Computed values

Calculations on orthorhombic Co-Cu-Zn-Al compound CoCuZnAl (space group Cmm2) with HSE06 yield a calculated band gap of 0.00 eV. With LDA, we obtain for tetragonal magnesium nickel oxide MgNiO₂ (space group I4₁/amd) (+2% biaxial strain in the (001) plane) (remark: not the ground state) a calculated band gap of 0.00 eV. Experimentally, unstrained BeTe (F-43m) has a band gap of 2.8 eV (indirect). Calculations on zinc-blende beryllium telluride (+2.4% biaxial strain in the (110) plane) with PBEsol yield a calculated band gap of 1.67 eV. Calculations on Cu2ZnTiS2Se2 (space group Fmm2) with MS0 yield a calculated band gap of 0.59 eV. Calculations on trigonal lanthanum silver cadmium antimonide LaAgCdSb₂ (space group P3m1) (+1.5% shear strain between [11-20] and [1-100]) with HSE06 yield a calculated band gap of 0.52 eV. In the lab, RbIO3 (R3m) shows a band gap of 4.0 eV (powder). Calculations on rhombohedral RbIO₃ (rubidium iodate) (space group R3c) with r2SCAN+D3(BJ) yield a calculated band gap of 3.17 eV. Calculations on rhombohedral erbium oxyfluoride with r2SCAN yield a calculated band gap of 2.88 eV. Calculations on rhombohedral Ti₂GeN (space group R-3m) with vdW-DF3-opt1 yield a calculated band gap of 0.00 eV.